Computed values

mBEEF predicts that Ga7 P6 Sb1 (R3m, rhombohedral) has a calculated lowest direct band-gap energy E$_{dir}$ of 0.244 eV.
HSE06 gives Ge2 Sb1 Sc1 Te5 (P3m1, trigonal) (+2% biaxial strain parallel to (0001)) a calculated lowest direct band-gap energy E$_{dir}$ of 0.689 eV.
optB86b-vdW predicts that Bi1 Cd1 P1 Sr2 (P2$_{1}$/m, monoclinic) (constrained to the Sr$_{2}$ZnPBi lattice) (remark: doubtful: the gap is so narrow that the bands may be crossed or inverted) has a calculated lowest direct band-gap energy E$_{dir}$ of 0.130 eV.
PBE0@PBE gives Cd3 S1 Se2 (P3m1, trigonal) a calculated lowest direct band-gap energy E$_{dir}$ of 2.178 eV.
HSE06 predicts that 4H-zinc sulfide (uniaxially strained by -3% along [1-100], zero transverse strain) has a calculated lowest direct band-gap energy E$_{dir}$ of 3.345 eV. As measured, unstrained ZnS (4H, P63mc) has a band gap of 3.85 eV.
HSE06 gives Al2 As6 Ga1 In3 (Cm, monoclinic) ((001) biaxial strain, ε$_{∥}$ = +2.4%, ε$_{⊥}$ = 0) a calculated lowest direct band-gap energy E$_{dir}$ of 0.875 eV, a median photon energy of the optical transitions of 4.479 eV, a total energy per atom referenced to zero strain of 13.13 meV atom⁻¹ and a mean in-plane stress (negative in compression) of 3.365 GPa.
HSE06+D3(BJ) gives C$_{12}$H$_{24}$N$_{2}$S$_{2}$ (P-1, triclinic) (at a pressure of 1.5 GPa) a calculated lowest direct band-gap energy E$_{dir}$ of 3.052 eV and a m$_{h}$* (harmonic average over directions) of 5.798 mₑ.
HSE06+D3 predicts that C5FeO5 (C2/c) (-2.4% biaxial strain in the (100) plane) has a calculated lowest direct band-gap energy E$_{dir}$ of 4.913 eV.
HSE06 gives Cl1 Cs2 I3 Zn1 (Immm, orthorhombic) (constrained to the Cs$_{2}$CdClI$_{3}$ lattice) a calculated lowest direct band-gap energy E$_{dir}$ of 3.048 eV and a m$_{h}$* (harmonic average over directions) of 3.706 mₑ.
r2SCAN+D3(BJ) predicts that C$_{3}$H$_{20}$Cl$_{2}$N$_{2}$O$_{5}$Pt (P-1, triclinic) (at a pressure of 1 GPa) has a calculated lowest direct band-gap energy E$_{dir}$ of 2.362 eV.
HSE06 predicts that Al1 B1 N4 Sc2 (Pm, monoclinic) has a calculated lowest direct band-gap energy E$_{dir}$ of 3.278 eV.
HSE06 predicts that chalcopyrite silver aluminum sulfide (at a pressure of 1 GPa) has a calculated lowest direct band-gap energy E$_{dir}$ of 3.226 eV. When AgAlS2 (I-42d) at ambient pressure is measured, the band gap is 3.19 eV (single crystal, 300 K, thermoreflectance).
HSE06 predicts that Be2 Cd5 Se2 Te5 (R3m, rhombohedral) has a calculated lowest direct band-gap energy E$_{dir}$ of 1.418 eV.
HSE12 predicts that Cl3 Si1 (R-3, rhombohedral) has a calculated lowest direct band-gap energy E$_{dir}$ of 6.981 eV.
rVV10 gives C$_{20}$H$_{28}$I$_{2}$O$_{4}$ (P2$_{1}$/c, monoclinic) a calculated lowest direct band-gap energy E$_{dir}$ of 3.455 eV.
r2SCAN+rVV10 predicts that Br1 I1 Sn1 (Pnma, orthorhombic) (+1% biaxial strain parallel to (001)) has a calculated lowest direct band-gap energy E$_{dir}$ of 2.669 eV.
r2SCANh predicts that wurtzstannite copper zinc silicon selenide (+2% biaxial strain parallel to (010)) has a calculated lowest direct band-gap energy E$_{dir}$ of 1.463 eV. In experiments on unstrained Cu2ZnSiSe4 (wurtz-stannite, Pmn21), the smallest direct gap is 2.35 eV (300 K).
evGW@r2SCAN predicts that C$_{10}$H$_{12}$N$_{2}$ (P2$_{1}$/c, monoclinic) has a calculated lowest direct band-gap energy E$_{dir}$ of 7.065 eV.
ωB97X gives C4H8N10O8 (P-1) (+0.8% biaxial strain in the (010) plane) a calculated lowest direct band-gap energy E$_{dir}$ of 8.692 eV.
B1WC predicts that Be1 Na2 P2 Pb1 (P3m1, trigonal) has a calculated lowest direct band-gap energy E$_{dir}$ of 1.374 eV.
r2SCAN+rVV10 gives Sr$_{2}$SnO$_{4}$ (strontium orthostannate) (P2$_{1}$/c, monoclinic) (uniaxially strained by +1.6% along [010], zero transverse strain) a calculated lowest direct band-gap energy E$_{dir}$ of 2.904 eV. As measured, unstrained Sr2SnO4 (Cmce) has an optical gap of 4.6 eV (roughly, at an unstated temperature, by optical absorption).
PBEsol gives Ba1 Bi2 Hf1 O6 (R3, rhombohedral) (+0.75% shear, axes [0001] and [1-100]) a calculated lowest direct band-gap energy E$_{dir}$ of 2.968 eV.
M06-2X gives BeCdHgTe3 (P3m1) a calculated lowest direct band-gap energy E$_{dir}$ of 3.525 eV.
HSE06 predicts that CdHg3MgSe5 (R3m) (at 1.5 GPa) has a calculated lowest direct band-gap energy E$_{dir}$ of 0.520 eV.